## LiMgSb (P63mc)
PET-OMat-S+D3(BJ) (machine-learned potential) results
lowest Γ-point phonon frequency excluding acoustic modes (imaginary reported as negative): 60.76 cm-1

## ZnHgSe2 (Cm)
r2SCAN meta-GGA results
conduction-band effective mass: 0.05 m_e

## AlN (Fm-3m), -3% biaxial strain in the (110) plane
r2SCAN meta-GGA results
lowest Γ-point phonon frequency excluding acoustic modes (imaginary reported as negative): 503.0 cm-1
κ_l,avg (300 K): 126.9 W/m·K
orientation-averaged phonon thermal conductivity at 300 K for isotopically pure material: 127.1 W/m·K
expt.: unstrained AlN (P63mc): thermal conductivity = 285 W/(m K) (295 K)

## IrCuAl4 (No. 166)
GGA-PBEsol results
N(E) within ~0.2 eV of E_F: 0.334 states/eV per atom
Voigt–Reuss–Hill shear modulus: 47.35 GPa
polycrystalline Young's modulus (Hill): 125.3 GPa
elastic modulus C11: 176.5 GPa
elastic modulus C12: 82.45 GPa
elastic modulus C13: 88.19 GPa